{"formula": "Fe3Sb2", "sg": "P-6m2", "xc": "r2SCAN", "density [g/cm³]": 8.07, "energy above competing phases [meV/atom]": 185, "cohesive energy [eV/atom]": 3.63, "states at Fermi level [per eV per atom]": 0.53}
{"formula": "YIn3Cl6", "sg": "R-3", "xc": "r²SCAN+rVV10", "energy of formation [eV per atom]": -1.6}
{"formula": "U3BC3", "sg": "Cmcm", "xc": "r2SCAN", "energy of formation [eV per atom]": -0.3}
{"formula": "SrNi2As2", "sg": "P4/nmm", "xc": "r2SCAN", "energy of formation [eV per atom]": -0.7}
{"formula": "KCuCd3S4", "sg": "R3m", "xc": "HSEsol", "volume [Å³ per atom]": 23}
{"formula": "BaAg2GeSe4", "sg": "I222", "xc": "r2SCAN", "density [g/cm³]": 5.67, "energy above competing phases [meV/atom]": -36, "cohesive energy [eV/atom]": 3.57, "lab value": "density = 5.687 g/cm³ (orthorhombic, calculated from X-ray cell)"}
{"formula": "La4Si2Bi", "sg": "Cc", "xc": "r2SCAN", "density [g/cm³]": 6.30, "energy above competing phases [meV/atom]": 18, "cohesive energy [eV/atom]": 4.78, "states at Fermi level [per eV per atom]": 0.83}
{"formula": "Cu3Sn", "sg": "P63/mmc", "xc": "r2SCAN", "shear modulus [GPa]": 44, "Young's modulus [GPa]": 119, "lab value": "Cu3Sn (Cmcm): Young's modulus = 123.2 GPa (by the pulse-echo method); Cu3Sn (Pmmn): shear modulus = 41.69 GPa (293 K, from Young's modulus and Poisson's ratio measured in compression)"}